{"compound": "Dy6InS4", "space_group": "Cmcm", "method": "r²SCAN", "E_form [eV/atom]": -1.81}
{"compound": "ZnCs2Te2", "space_group": "Ibam", "method": "r2SCAN+rVV10", "E_form [eV/atom]": -1.08}
{"compound": "Li2FeC2O6", "space_group": "P21/c", "method": "r²SCAN", "E_form [eV/atom]": -1.71}
{"compound": "antiperovskite AlTi3N", "method": "r²SCAN", "E_form [eV/atom]": -1.03}
{"compound": "RbBaSiO3(OH)", "space_group": "P21", "method": "r²SCAN", "E_form [eV/atom]": -2.55}
{"compound": "rock-salt SrO", "space_group": "Fm-3m", "experimental value": "formation enthalpy -592 kJ/mol (298 K, Kubaschewski thermochemical tables)", "method": "r2SCANh", "E_form [eV/atom]": -2.97}
{"compound": "BaBe2P2", "space_group": "I4/mmm", "method": "LAK", "E_form [eV/atom]": -0.79}
{"compound": "Ir3Fe", "space_group": "P-6m2", "method": "r²SCAN", "E_form [eV/atom]": 0.00}
{"compound": "Sb2TeSe2", "space_group": "C2/m", "method": "r2SCAN+rVV10", "E_form [eV/atom]": -0.23}
{"compound": "Ba4B2ON4", "space_group": "Cmce", "method": "r²SCAN", "E_form [eV/atom]": -1.50}
{"compound": "Al2Mg3Se6", "space_group": "R-3m", "method": "r²SCAN", "E_form [eV/atom]": -1.26}
{"compound": "Fe7Mo6 mu phase", "method": "r²SCAN", "E_form [eV/atom]": 0.13}
{"compound": "anti-Ruddlesden–Popper Ba4As2O", "method": "r2SCAN+rVV10", "E_form [eV/atom]": -1.80}
{"compound": "Hf2Co12P7", "space_group": "P-6", "method": "r²SCAN", "E_form [eV/atom]": -0.70}
{"compound": "Al14Ca13", "space_group": "C2/m", "method": "r2SCAN+rVV10", "E_form [eV/atom]": -0.29}
{"compound": "Cu8Co", "space_group": "P-3m1", "method": "r²SCAN", "E_form [eV/atom]": 0.03}
{"compound": "LiCaAs", "space_group": "Pnma", "method": "r²SCAN", "E_form [eV/atom]": -1.23}
{"compound": "AlY2", "space_group": "Pnma", "system": "spin-unpolarized", "method": "r²SCAN", "E_form [eV/atom]": -0.34}
{"compound": "Mg2Ge2SbP3", "space_group": "C2", "method": "r²SCAN", "E_form [eV/atom]": -0.31}
{"compound": "manganese tellurite", "space_group": "Pnma", "method": "HSE06", "E_form [eV/atom]": -1.37}
{"compound": "Rh5NiTi2", "space_group": "Pbam", "method": "r²SCAN", "E_form [eV/atom]": -0.64}
{"compound": "Li5PS4Cl2", "space_group": "Amm2", "method": "r2SCAN+rVV10", "E_form [eV/atom]": -1.41}
{"compound": "hexagonal potassium antimonide", "experimental value": "formation enthalpy -45 kcal/mol (Na3Bi type, 298 K)", "method": "r2SCAN+rVV10", "E_form [eV/atom]": -0.55}
{"compound": "ordered Hf0.25Ti0.75", "space_group": "P6/mmm", "method": "r²SCAN", "E_form [eV/atom]": -0.01}